Calculated properties

r2SCAN predicts that the (100) surface of rock-salt TiC (Fm-3m) has a work function of 4.6 eV. When the (100) surface of TiC (Fm-3m) is measured, the work function is 4.1 eV (rocksalt, (100) face).
r2SCAN predicts that the (111) surface of BaW2O6 (Cmcm) has a work function of 4.4 eV.
r2SCAN gives the trigonal AlFe3Si2 (0001) surface (P-3m1, no. 164) (spin-unpolarized) a work function of 4.7 eV.
r2SCAN gives the monoclinic ZnNaGe (100) surface (P2_1/c, no. 14) a work function of 3.1 eV.
r2SCAN gives the tetragonal Sn2GaTa5 (210) surface (I4/mcm, no. 140) a work function of 4.2 eV.
r2SCAN+rVV10 gives the (10-10) surface of SrIn3 (P63/mmc) a work function of 3.1 eV.
r2SCAN gives the orthorhombic BePrN (101) surface (Cmcm, no. 63) a work function of 2.6 eV.
r2SCAN+rVV10 gives the orthorhombic RhLuGe (101) surface (Pnma, no. 62) a work function of 3.4 eV.